Simulation summary

DFT (PBEsol) gives the (100) surface of InAl2PAs2 in I-4m2 (4.1 Å film) an electron affinity of 3.8 eV.
PET-OMat-S+D3(BJ) (machine-learned potential) predicts that GaNbO4 in Cmmm has a volume of 11 Å³/atom. Measurements on GaNbO4 (C2) find a volume of 12.59 Å³/atom (diffraction).